Q: What does DFT-PBE give for ReFeCa2O6 in P21/c?
A: The magnetic moment is 0.30 μ_B/atom.
Measurements on it find a saturation moment per atom of 0.312 μB (polycrystal, 4 K, extraction magnetometry at 30 T).

Q: What does r2SCAN+U give for Ba2FeO3Br in P4/nmm?
A: The magnetic moment is 0.00 μ_B/atom.

Task: estimate the HSEsol result for Cs2GeBr6 in Fm-3m.
Answer: magnetic moment 0.00 μ_B/atom

Q: What does r2SCAN+rVV10 give for ZrSc2As2Se2 in P21/m?
A: The magnetic moment is 0.00 μ_B/atom.